Relaxed structures from a DFT study of vanadium (V, which isn't a vacancy) on Sb's site in Sb2S3 (Pnma)

They can include metastable forms and reference structures, such as a clean host or a free molecule. Learned potentials proposed many of the starting structures, and made any amorphous part.

A periodic cell (S36Sb23V, charge -3, atomic moments summing to 3.5 μB), relaxed in r2SCAN+rVV10 with forces of up to 0.11 eV/Å left:
60
Lattice="0 0 -11.2231 0 -11.4668 0 -11.522 0 0" pbc="T T T"
Sb -5.723 -7.002 -10.431
Sb -9.639 -6.892 -10.22
Sb -1.826 -6.875 -10.238
S -9.636 -1.589 -10.164
S -1.957 -1.597 -10.162
S -5.799 -1.524 -10.156
S -5.705 -9.222 -9.391
S -9.731 -9.054 -8.989
S -1.796 -9.043 -9.042
Sb -0.034 -2.77 -8.927
Sb -7.704 -2.643 -8.914
Sb -3.878 -2.641 -8.872
S -11.499 -6.153 -8.567
S -3.894 -6.232 -8.555
S -7.605 -6.253 -8.527
S -11.519 -0.696 -7.506
S -7.687 -0.586 -7.418
S -3.845 -0.551 -7.436
V -0.048 -8.263 -7.286
Sb -7.75 -8.349 -7.194
Sb -3.805 -8.326 -7.179
S -1.937 -3.507 -6.662
S -9.602 -3.496 -6.631
S -5.759 -3.447 -6.614
S -9.668 -7.317 -5.892
S -1.902 -7.15 -5.921
S -5.755 -7.206 -5.757
Sb -9.566 -1.215 -5.682
Sb -1.828 -1.124 -5.727
Sb -5.695 -1.138 -5.629
S -0.345 -10.087 -5.404
Sb -3.87 -4.555 -4.905
Sb -0.032 -4.617 -4.853
Sb -7.693 -4.623 -4.849
S -3.898 -10.072 -4.569
S -7.674 -10.085 -4.497
Sb -1.603 -8.652 -3.878
S -7.705 -2.309 -3.912
S -3.864 -2.294 -3.879
S -0.002 -2.32 -3.896
Sb -9.683 -8.682 -3.677
Sb -5.756 -8.795 -3.605
S -9.599 -5.209 -3.103
S -5.779 -5.191 -3.1
S -1.936 -5.2 -3.122
S -1.803 -10.87 -1.786
S -9.651 -10.907 -1.746
S -5.742 -10.933 -1.704
Sb -9.575 -3.167 -1.576
Sb -5.744 -3.189 -1.56
Sb -1.921 -3.178 -1.587
S -3.761 -7.994 -0.866
S -7.719 -8.032 -0.838
S -11.487 -7.967 -0.708
S -11.504 -4.329 -0.391
S -7.668 -4.333 -0.331
S -3.836 -4.334 -0.346
Sb -0.004 -10.367 -0.101
Sb -7.675 -10.346 -0.1
Sb -3.807 -10.307 -0.113

A periodic cell (S36Sb23V, charge -1, atomic moments summing to 2.5 μB), relaxed in r2SCAN+rVV10 with forces of up to 0.11 eV/Å left:
60
Lattice="0 0 -11.2231 0 -11.4668 0 -11.522 0 0" pbc="T T T"
Sb -11.512 -10.189 -11.196
Sb -5.739 -6.914 -10.459
Sb -9.618 -6.796 -10.32
Sb -1.855 -6.793 -10.326
S -9.632 -1.455 -10.21
S -5.798 -1.46 -10.207
S -1.961 -1.454 -10.207
S -5.757 -9.158 -9.464
S -9.753 -9.03 -9.238
S -1.747 -9.029 -9.237
Sb -7.721 -2.563 -8.954
Sb -3.867 -2.563 -8.953
Sb -0.032 -2.557 -8.957
S -11.51 -6.12 -8.666
S -7.661 -6.223 -8.61
S -3.844 -6.214 -8.621
V -11.503 -8.224 -7.446
S -7.703 -0.554 -7.417
S -3.864 -0.552 -7.419
S -0.02 -0.527 -7.422
Sb -7.722 -8.265 -7.122
Sb -3.758 -8.254 -7.13
S -9.619 -3.466 -6.667
S -5.774 -3.475 -6.656
S -1.928 -3.468 -6.67
S -9.671 -7.382 -5.91
S -1.817 -7.358 -5.919
S -5.739 -7.211 -5.808
Sb -9.639 -1.206 -5.667
Sb -5.787 -1.206 -5.682
Sb -1.936 -1.207 -5.672
Sb -7.692 -4.625 -4.916
Sb -3.85 -4.618 -4.908
Sb -0.008 -4.645 -4.923
S -0.008 -10.122 -4.565
S -7.665 -10.088 -4.498
S -3.88 -10.085 -4.507
S -0.015 -2.351 -3.944
S -7.703 -2.341 -3.933
S -3.848 -2.334 -3.933
Sb -9.642 -8.917 -3.383
Sb -5.774 -8.867 -3.366
Sb -1.901 -8.925 -3.388
S -9.611 -5.228 -3.15
S -5.766 -5.209 -3.142
S -1.921 -5.225 -3.15
S -9.6 -10.904 -1.73
S -5.752 -10.903 -1.687
S -1.923 -10.895 -1.722
Sb -9.592 -3.195 -1.646
Sb -5.753 -3.195 -1.613
Sb -1.919 -3.192 -1.644
S -7.691 -7.988 -0.943
S -3.82 -7.982 -0.93
S -11.516 -7.941 -0.942
S -11.517 -4.269 -0.379
S -7.674 -4.298 -0.37
S -3.83 -4.297 -0.366
Sb -7.659 -10.255 -0.027
Sb -3.852 -10.25 -0.01

A periodic cell (S36Sb23V, charge +1, atomic moments summing to 0.9 μB), relaxed in r2SCAN+rVV10 with forces of up to 0.13 eV/Å left:
60
Lattice="0 0 -11.2231 0 -11.4668 0 -11.522 0 0" pbc="T T T"
Sb -11.518 -10.255 -11.219
Sb -7.589 -10.295 -11.221
Sb -3.922 -10.291 -11.199
Sb -9.499 -6.853 -10.465
Sb -2.018 -6.841 -10.457
Sb -5.758 -6.848 -10.355
S -5.793 -1.457 -10.197
S -9.628 -1.419 -10.216
S -1.962 -1.429 -10.213
S -5.754 -9.139 -9.42
S -9.847 -8.96 -9.172
S -1.664 -8.955 -9.164
Sb -0.027 -2.486 -8.956
Sb -7.722 -2.537 -8.936
Sb -3.853 -2.542 -8.93
S -11.508 -5.896 -8.683
S -7.674 -6.24 -8.611
S -3.843 -6.229 -8.613
V -11.514 -7.794 -7.715
S -7.706 -0.537 -7.395
S -3.857 -0.537 -7.398
S -0.017 -0.495 -7.392
Sb -7.784 -8.381 -7.237
Sb -3.7 -8.36 -7.225
S -9.611 -3.46 -6.664
S -5.772 -3.464 -6.663
S -1.927 -3.461 -6.672
S -9.872 -7.542 -6.093
S -1.634 -7.468 -6.094
S -5.745 -7.274 -5.886
Sb -9.633 -1.205 -5.664
Sb -1.931 -1.21 -5.672
Sb -5.782 -1.208 -5.65
Sb -7.691 -4.596 -4.936
Sb -3.842 -4.593 -4.927
Sb -0.003 -4.634 -4.898
S -7.679 -10.028 -4.518
S -3.865 -10.027 -4.525
S -0.007 -10.214 -4.366
S -0.012 -2.363 -3.917
S -7.684 -2.346 -3.917
S -3.865 -2.345 -3.914
Sb -5.771 -8.689 -3.598
Sb -9.662 -8.956 -3.277
Sb -1.875 -8.966 -3.279
S -9.6 -5.26 -3.163
S -1.925 -5.254 -3.163
S -5.765 -5.237 -3.165
S -9.551 -10.919 -1.687
S -1.973 -10.911 -1.679
S -5.751 -10.825 -1.658
Sb -9.599 -3.224 -1.655
Sb -1.913 -3.222 -1.651
Sb -5.754 -3.259 -1.61
S -11.518 -7.986 -0.958
S -7.73 -7.96 -0.852
S -3.782 -7.956 -0.829
S -11.513 -4.279 -0.388
S -7.695 -4.334 -0.335
S -3.805 -4.343 -0.338

A periodic cell (S36Sb23V, charge +1, atomic moments summing to 0.9 μB), relaxed in r2SCAN+rVV10 with forces of up to 0.12 eV/Å left:
60
Lattice="0 0 -11.2231 0 -11.4668 0 -11.522 0 0" pbc="T T T"
Sb -1.848 -6.847 -10.551
Sb -5.685 -6.973 -10.54
Sb -9.503 -6.912 -10.478
S -5.848 -1.464 -10.211
S -9.691 -1.417 -10.206
S -2.009 -1.448 -10.184
S -9.781 -9.301 -9.776
S -1.628 -9.234 -9.789
S -5.698 -9.241 -9.538
Sb -7.77 -2.549 -8.961
Sb -3.913 -2.565 -8.932
Sb -0.068 -2.546 -8.943
S -7.679 -6.369 -8.755
S -3.729 -6.37 -8.756
S -11.466 -6.293 -8.759
S -7.742 -0.562 -7.396
S -3.912 -0.559 -7.399
S -0.064 -0.546 -7.393
Sb -7.64 -8.393 -7.18
Sb -3.768 -8.369 -7.21
Sb -11.467 -8.312 -7.201
S -9.656 -3.472 -6.627
S -5.817 -3.479 -6.626
S -1.981 -3.479 -6.637
S -5.703 -7.268 -6.028
S -9.539 -7.216 -5.961
S -1.86 -7.245 -5.912
Sb -9.679 -1.207 -5.654
Sb -2 -1.214 -5.664
Sb -5.84 -1.215 -5.646
Sb -7.74 -4.569 -4.881
Sb -3.89 -4.576 -4.867
Sb -0.047 -4.565 -4.858
S -7.656 -10.056 -4.551
S -11.464 -10.044 -4.616
S -3.75 -10.089 -4.521
S -7.725 -2.315 -3.883
S -3.908 -2.323 -3.877
S -0.058 -2.302 -3.882
Sb -5.708 -8.979 -3.263
Sb -1.826 -8.952 -3.347
Sb -9.568 -8.895 -3.348
S -5.808 -5.264 -3.127
S -9.645 -5.195 -3.12
S -1.96 -5.203 -3.109
S -5.698 -10.985 -1.771
S -9.772 -10.787 -1.664
S -1.581 -10.841 -1.575
Sb -5.8 -3.262 -1.601
Sb -9.628 -3.181 -1.589
Sb -1.96 -3.18 -1.588
S -11.464 -7.825 -1.2
S -7.603 -8.037 -1.043
S -3.794 -8.028 -1.047
S -7.737 -4.341 -0.32
S -3.852 -4.332 -0.322
S -0.028 -4.258 -0.317
V -11.429 -9.796 -0.243
Sb -7.639 -10.322 -0.071
Sb -3.667 -10.278 -0.005

A periodic cell (S36Sb23V, atomic moments summing to 1.8 μB), relaxed in r2SCAN+rVV10 with forces of up to 0.10 eV/Å left:
60
Lattice="0 0 -11.2231 0 -11.4668 0 -11.522 0 0" pbc="T T T"
Sb -3.547 -10.354 -11.213
Sb -1.685 -7.013 -10.624
Sb -9.473 -6.928 -10.595
S -10.223 -1.032 -10.454
Sb -5.575 -6.977 -10.438
S -2.156 -1.483 -10.149
S -5.844 -1.516 -10.05
S -1.549 -9.353 -9.702
S -9.601 -9.248 -9.693
S -5.643 -9.25 -9.475
Sb -0.102 -2.392 -9.026
Sb -3.953 -2.666 -8.853
S -11.391 -6.293 -8.807
S -7.562 -6.294 -8.759
S -3.664 -6.392 -8.748
Sb -7.691 -2.5 -8.648
S -3.937 -0.596 -7.353
S -7.905 -0.416 -7.352
S -0.153 -0.516 -7.305
Sb -7.561 -8.282 -7.22
Sb -3.7 -8.345 -7.179
Sb -11.388 -8.244 -7.183
S -6.077 -3.359 -6.813
S -9.729 -3.461 -6.492
S -2.016 -3.493 -6.534
S -5.619 -7.274 -5.952
S -1.795 -7.19 -5.934
S -9.475 -7.144 -5.948
Sb -2.093 -1.191 -5.61
Sb -5.924 -1.138 -5.621
Sb -9.807 -1.161 -5.535
Sb -0.108 -4.549 -4.861
Sb -7.876 -4.574 -4.737
Sb -3.91 -4.637 -4.721
S -11.398 -9.996 -4.554
S -7.587 -10.03 -4.555
S -3.7 -10.113 -4.493
S -4.079 -2.308 -3.946
S -7.757 -2.281 -3.819
S -0.131 -2.307 -3.803
Sb -9.488 -8.895 -3.268
Sb -5.644 -9.032 -3.249
Sb -1.782 -9.008 -3.189
S -2.086 -5.195 -3.062
S -9.695 -5.169 -3.041
S -5.859 -5.246 -3.002
S -5.637 -11.037 -1.752
S -9.587 -10.867 -1.719
S -1.562 -10.961 -1.59
Sb -9.717 -3.057 -1.556
Sb -5.882 -3.217 -1.511
Sb -2.066 -3.14 -1.486
S -11.365 -7.966 -1.099
S -7.527 -8.077 -1.04
S -3.704 -8.111 -1.028
S -7.83 -4.2 -0.252
S -0.121 -4.243 -0.347
S -3.92 -4.322 -0.238
V -11.22 -10.172 -0.055
Sb -7.544 -10.338 -0.043

A periodic cell (S36Sb23V, charge -1, atomic moments summing to 2.5 μB), relaxed in r2SCAN+rVV10 with forces of up to 0.16 eV/Å left:
60
Lattice="0 0 -11.2231 0 -11.4668 0 -11.522 0 0" pbc="T T T"
Sb -3.508 -10.362 -11.181
V -11.207 -10.241 -11.202
Sb -1.668 -7.007 -10.631
Sb -9.461 -6.946 -10.588
Sb -5.548 -6.958 -10.385
S -10.161 -1.118 -10.394
S -2.158 -1.496 -10.155
S -5.862 -1.511 -10.069
S -1.578 -9.316 -9.648
S -9.506 -9.199 -9.589
S -5.612 -9.195 -9.393
Sb -0.13 -2.456 -9.023
Sb -3.985 -2.664 -8.854
S -11.387 -6.272 -8.801
S -3.633 -6.313 -8.722
S -7.526 -6.223 -8.734
Sb -7.741 -2.479 -8.707
S -3.964 -0.586 -7.372
S -7.921 -0.409 -7.372
Sb -7.518 -8.244 -7.259
S -0.184 -0.538 -7.332
Sb -3.679 -8.294 -7.201
Sb -11.351 -8.224 -7.208
S -6.102 -3.342 -6.83
S -2.056 -3.494 -6.552
S -9.747 -3.456 -6.527
S -5.587 -7.261 -5.927
S -1.759 -7.186 -5.916
S -9.454 -7.143 -5.943
Sb -9.871 -1.16 -5.555
Sb -2.139 -1.191 -5.619
Sb -5.987 -1.129 -5.638
Sb -0.143 -4.562 -4.88
Sb -7.901 -4.57 -4.791
Sb -3.951 -4.632 -4.755
S -7.557 -10.027 -4.579
S -3.677 -10.117 -4.501
S -11.38 -10.044 -4.524
S -4.091 -2.306 -3.944
S -7.79 -2.281 -3.842
S -0.155 -2.305 -3.831
Sb -5.621 -9.059 -3.236
Sb -1.769 -9.054 -3.168
Sb -9.456 -8.961 -3.246
S -9.716 -5.157 -3.071
S -2.102 -5.177 -3.088
S -5.885 -5.237 -3.025
S -5.634 -11.052 -1.759
S -9.475 -10.924 -1.718
S -1.593 -10.994 -1.578
Sb -9.731 -3.056 -1.561
Sb -5.905 -3.205 -1.546
Sb -2.081 -3.131 -1.497
S -7.497 -8.073 -1.016
S -3.69 -8.12 -1.008
S -11.34 -7.985 -1.047
S -0.136 -4.248 -0.363
S -3.941 -4.311 -0.273
S -7.843 -4.198 -0.278
Sb -7.569 -10.351 -0.053

A periodic cell (S72Sb47V, charge +2), relaxed in r2SCAN+rVV10:
120
Lattice="0 11.4668 -11.2231 0 -11.4668 -11.2231 -11.522 0 -11.2231" pbc="T T T"
S -11.52 -0.516 -29.809
Sb -9.6 -1.186 -28.078
S -7.705 1.471 -27
S -7.664 -2.311 -26.313
Sb -9.611 2.554 -25.691
S -9.596 -5.204 -25.561
S -9.613 6.263 -25.521
S -9.589 0.523 -24.193
S -5.746 0.522 -24.206
Sb -9.596 -3.176 -24.038
Sb -5.757 -3.234 -24.03
S -11.52 3.43 -23.399
S -7.654 3.433 -23.398
S -7.704 -4.3 -22.748
S -7.689 7.163 -22.736
Sb -7.614 1.13 -22.452
Sb -3.708 1.25 -22.489
Sb -5.731 4.526 -21.762
Sb -9.563 -6.802 -21.639
Sb -9.595 4.562 -21.624
S -9.596 -1.439 -21.404
S -5.749 -1.433 -21.409
S -1.924 -1.408 -21.395
S -9.594 10.059 -21.397
S -9.897 -9.238 -21.063
S -1.623 2.228 -21.066
S -5.67 2.266 -20.733
S -9.582 2.291 -20.635
Sb -3.827 -2.531 -20.155
Sb -7.691 8.936 -20.155
Sb -11.519 8.96 -20.159
Sb -7.67 -2.529 -20.136
S -11.52 -6.266 -19.914
S -7.782 -6.33 -19.936
S -3.86 -6.288 -19.906
S -3.734 5.137 -19.935
S -11.518 5.205 -19.86
S -7.65 5.177 -19.908
S -7.676 -0.513 -18.613
S -3.839 -0.529 -18.598
S -7.683 10.937 -18.595
Sb -11.52 3.087 -18.497
Sb -7.608 3.12 -18.5
Sb -7.754 -8.362 -18.296
Sb -3.763 3.105 -18.291
Sb 0.001 3.192 -18.287
S -1.927 -3.455 -17.836
S -9.601 -3.448 -17.846
S -5.777 -3.449 -17.837
S -9.597 8.009 -17.831
S -5.749 8.017 -17.831
S -5.856 -7.22 -17.203
S -5.663 4.249 -17.2
S -1.96 -7.302 -17.138
S -9.639 -7.151 -17.089
S -9.553 4.163 -17.141
S -1.883 4.317 -17.085
Sb -9.594 -1.189 -16.878
Sb -5.755 -1.189 -16.855
Sb -1.92 -1.187 -16.856
Sb -5.764 10.278 -16.851
Sb -7.683 -4.55 -16.067
Sb -3.837 -4.565 -16.091
Sb -0.004 -4.568 -16.087
Sb -7.691 6.904 -16.091
Sb -3.845 6.916 -16.061
S -11.518 1.396 -15.846
S -3.816 1.475 -15.776
S -0.001 1.469 -15.754
S -3.841 -10.069 -15.73
S -7.676 1.395 -15.732
S -7.68 -2.294 -15.075
S -3.86 -2.31 -15.097
S -0.002 -2.315 -15.088
S -3.843 9.173 -15.069
Sb -1.908 -8.836 -14.751
Sb -9.609 2.631 -14.753
Sb -5.757 -8.919 -14.472
Sb -5.762 2.547 -14.472
Sb -1.91 2.555 -14.462
S -5.77 -5.246 -14.324
S -1.935 -5.205 -14.338
S -5.755 6.22 -14.32
S -1.914 6.264 -14.293
S -5.778 0.523 -12.982
S -1.934 0.521 -12.97
S -1.619 -10.708 -12.837
Sb -9.607 -3.188 -12.777
Sb -5.772 -3.233 -12.809
Sb -1.937 -3.176 -12.816
S -9.896 0.759 -12.835
Sb -1.921 8.281 -12.773
S 0 -7.78 -12.574
S -3.848 -7.963 -12.272
S -7.67 3.503 -12.261
S -3.865 3.433 -12.174
V -0.001 -9.63 -11.602
S -3.826 -4.3 -11.525
S -0.005 -4.237 -11.544
S -3.834 7.166 -11.509
S 0 7.188 -11.499
Sb -7.82 1.245 -11.262
Sb -3.911 1.132 -11.227
Sb -0.002 1.147 -11.238
Sb -5.776 4.527 -10.53
Sb -1.944 -6.798 -10.405
Sb -1.914 4.56 -10.401
S -5.774 -1.432 -10.185
S -1.932 -1.439 -10.178
S -5.841 2.27 -9.499
S -1.935 2.29 -9.411
Sb -3.852 -2.53 -8.909
Sb 0 -2.538 -8.931
S -3.848 -0.514 -7.387
S 0 -0.523 -7.396
Sb -3.907 3.119 -7.275
S -1.926 -3.447 -6.623
Sb -1.923 -1.189 -5.655
Sb -0.004 -4.539 -4.809
S 0 -2.269 -3.853

A periodic cell (S72Sb47V, atomic moments summing to 1.8 μB), relaxed in r2SCAN+rVV10:
120
Lattice="0 11.4668 -11.2231 0 -11.4668 -11.2231 -11.522 0 -11.2231" pbc="T T T"
Sb -11.515 3.227 -29.645
Sb -9.601 -1.173 -28.074
S -11.515 1.45 -27.011
S -7.678 1.433 -27.001
S -11.519 -2.299 -26.308
S -7.669 -2.297 -26.322
Sb -9.593 2.527 -25.725
S -9.591 -5.202 -25.551
S -9.606 6.261 -25.551
S -9.594 0.509 -24.211
S -5.726 0.501 -24.208
Sb -9.586 -3.168 -24.042
Sb -5.749 -3.198 -24.031
S -11.512 -7.855 -23.545
S -7.659 3.422 -23.453
S -11.515 3.431 -23.441
S -7.674 -4.286 -22.77
S -11.518 -4.232 -22.763
S -7.696 7.179 -22.761
V -11.509 -9.981 -22.532
Sb -11.515 1.161 -22.464
Sb -7.634 1.159 -22.467
Sb -3.725 1.174 -22.475
Sb -9.657 -6.88 -21.835
Sb -9.579 4.546 -21.693
Sb -5.714 4.55 -21.674
S -9.589 -1.441 -21.396
S -5.745 -1.445 -21.394
S -1.9 -1.422 -21.398
S -9.625 10.047 -21.402
S -9.796 -9.23 -20.945
S -1.71 2.233 -20.945
S -9.583 2.286 -20.698
S -5.716 2.276 -20.708
Sb -11.518 -2.538 -20.142
Sb -7.671 -2.541 -20.133
Sb -3.822 -2.53 -20.134
Sb -11.52 8.938 -20.128
Sb -7.698 8.941 -20.136
S -11.514 -6.259 -20.006
S -7.722 -6.306 -19.97
S -3.781 5.161 -19.971
S -3.856 -6.267 -19.937
S -11.514 5.209 -19.95
S -7.652 5.201 -19.937
S -11.517 -0.511 -18.621
S -7.673 -0.518 -18.613
S -3.83 -0.52 -18.604
S 0 -0.519 -18.594
S -7.69 10.953 -18.608
Sb -7.685 -8.278 -18.415
Sb -11.513 3.191 -18.425
Sb -7.676 3.173 -18.441
Sb -3.816 3.187 -18.415
S -9.6 -3.438 -17.85
S -5.764 8.033 -17.854
S -5.757 -3.439 -17.847
S -1.918 -3.444 -17.832
S -9.604 8.024 -17.833
S -9.618 -7.162 -17.161
S -5.782 -7.222 -17.163
S -1.926 -7.183 -17.168
S -5.722 4.246 -17.168
S -9.583 4.286 -17.168
S -1.89 4.305 -17.159
Sb -9.601 -1.17 -16.869
Sb -5.762 -1.175 -16.856
Sb -5.756 10.297 -16.864
Sb -1.917 -1.175 -16.849
Sb -7.685 -4.56 -16.084
Sb -3.838 -4.565 -16.079
Sb 0.001 -4.563 -16.076
Sb -7.682 6.906 -16.082
Sb -3.835 6.909 -16.085
S -11.515 1.446 -15.786
S -3.831 1.435 -15.781
S -3.8 -10.053 -15.737
S -7.707 1.41 -15.737
S -7.681 -2.293 -15.104
S -3.848 -2.301 -15.093
S -3.838 9.177 -15.109
Sb -5.746 -8.956 -14.503
Sb -1.89 -8.918 -14.502
Sb -5.766 2.515 -14.506
Sb -1.917 2.527 -14.502
Sb -9.619 2.551 -14.503
S -5.769 -5.224 -14.33
S -1.927 -5.205 -14.326
S -5.751 6.248 -14.334
S -1.919 6.264 -14.329
S -5.782 0.505 -12.986
S -1.915 0.509 -12.99
S -1.702 -10.847 -12.845
Sb -9.608 -3.181 -12.806
Sb -5.773 -3.202 -12.809
Sb -1.932 -3.17 -12.819
S -9.805 0.62 -12.849
Sb -1.915 8.286 -12.802
S -3.819 -8.03 -12.255
S -7.687 3.438 -12.258
S -3.848 3.423 -12.23
S -3.843 -4.286 -11.547
S -3.827 7.179 -11.539
S 0.001 7.184 -11.543
Sb -7.777 1.177 -11.256
Sb -3.871 1.162 -11.244
Sb -1.851 -6.883 -10.61
Sb -1.925 4.548 -10.47
Sb -5.787 4.552 -10.45
S -5.775 -1.444 -10.174
S -1.926 -1.442 -10.174
S -5.795 2.275 -9.489
S -1.925 2.287 -9.475
Sb -3.846 -2.54 -8.91
S -3.843 -0.513 -7.396
Sb -3.83 3.173 -7.216
S -1.919 -3.434 -6.631
Sb -1.918 -1.167 -5.648
Sb 0 -4.546 -4.853
S 0 -2.279 -3.876

A periodic cell (S72Sb47V, charge -4, atomic moments summing to 1.8 μB), relaxed in r2SCAN+rVV10:
120
Lattice="0 11.4668 -11.2231 0 -11.4668 -11.2231 -11.522 0 -11.2231" pbc="T T T"
S -11.335 -0.467 -29.833
Sb -11.063 3.011 -29.604
Sb -9.586 -1.101 -28.091
S -11.458 1.481 -27.036
S -7.753 1.48 -27.035
S -7.634 -2.392 -26.13
Sb -9.596 2.539 -25.638
S -9.649 -5.246 -25.507
S -9.629 6.269 -25.475
S -5.817 0.49 -24.294
S -9.619 0.494 -24.214
Sb -9.639 -3.212 -24.067
Sb -5.79 -3.221 -24.052
S -7.673 3.446 -23.454
S -11.506 3.464 -23.429
V -11.414 -10.202 -22.822
S -7.729 -4.268 -22.741
S -11.483 7.221 -22.729
S -7.745 7.31 -22.72
Sb -3.596 1.061 -22.511
Sb -7.543 1.155 -22.523
S -10.61 10.613 -22.188
Sb -9.573 -6.906 -21.877
Sb -9.563 4.541 -21.722
Sb -5.599 4.517 -21.685
S -2.23 -1.436 -21.471
S -5.898 -1.456 -21.391
S -9.69 -1.446 -21.358
S -9.732 -9.312 -21.277
S -1.613 2.026 -21.077
S -5.696 2.249 -20.745
S -9.584 2.34 -20.653
Sb -3.944 -2.622 -20.252
Sb -10.983 9.146 -20.276
S -11.365 -6.476 -20.082
Sb -7.78 -2.572 -20.147
S -7.862 -6.466 -20.031
S -3.642 5.088 -20.031
S -7.576 5.235 -19.997
S -3.934 -6.327 -19.94
Sb -7.915 8.785 -19.924
S -3.877 -0.601 -18.621
S -7.728 -0.547 -18.611
S -7.721 10.893 -18.583
Sb -11.502 3.205 -18.514
Sb -7.632 3.187 -18.532
Sb -8.114 -8.436 -18.332
Sb -3.731 3.193 -18.291
S -1.89 -3.5 -17.853
S -5.838 -3.468 -17.777
S -9.649 -3.427 -17.778
S -9.515 8.003 -17.684
S -5.77 7.961 -17.709
S -9.559 4.323 -17.291
S -1.891 -7.156 -17.172
S -5.709 4.304 -17.233
S -9.622 -6.994 -16.966
S -5.553 -7.071 -16.923
Sb -5.778 -1.156 -16.887
S -2.102 4.394 -16.945
Sb -2.014 -1.271 -16.843
Sb -9.632 -1.159 -16.809
Sb -5.692 10.209 -16.729
Sb -3.966 -4.604 -16.101
Sb -0.142 -4.581 -16.063
Sb -7.743 -4.531 -16.036
Sb -3.797 6.827 -15.958
Sb -7.684 6.854 -15.998
S -3.73 1.407 -15.87
S -11.518 1.532 -15.893
S -7.6 1.505 -15.889
S -3.884 -10.068 -15.79
S -7.726 -2.247 -15.069
S -3.843 -2.236 -15.147
S -0.055 -2.335 -15.049
S -3.86 9.19 -15.005
Sb -1.903 2.641 -14.691
Sb -9.555 2.67 -14.677
Sb -5.745 -8.897 -14.602
Sb -1.858 -8.895 -14.504
Sb -5.712 2.535 -14.54
S -1.988 -5.232 -14.301
S -5.79 -5.108 -14.273
S -5.727 6.16 -14.202
S -1.919 6.334 -14.197
S -9.665 0.622 -13.271
S -5.666 0.462 -13.146
S -1.769 -10.959 -13.04
S -1.886 0.561 -13.033
Sb -9.669 -3.097 -12.884
Sb -1.957 -3.178 -12.823
Sb -5.8 -3.092 -12.662
S -0.024 -8.007 -12.581
S -7.588 3.341 -12.476
Sb -1.942 8.437 -12.514
S -3.775 -8.08 -12.305
S -3.866 3.418 -12.226
S -3.876 -4.274 -11.504
S -0.081 -4.257 -11.519
Sb -7.839 1.072 -11.483
S -3.824 7.144 -11.456
Sb -3.935 1.127 -11.282
Sb -0.086 1.168 -11.289
Sb -1.772 -7.085 -10.679
Sb -5.774 4.429 -10.478
Sb -1.957 4.551 -10.43
S -5.825 -1.467 -10.119
S -1.991 -1.45 -10.128
S -5.868 2.152 -9.597
S -1.947 2.273 -9.495
Sb -3.955 -2.568 -8.92
Sb -0.076 -2.57 -8.901
S -0.032 5.259 -8.749
S -0.064 -0.554 -7.362
S -3.893 -0.573 -7.32
Sb -3.897 3.204 -7.009
S -1.951 -3.474 -6.518
Sb -1.955 -1.187 -5.595
Sb -0.08 -4.562 -4.739
S -0.014 -2.255 -3.813
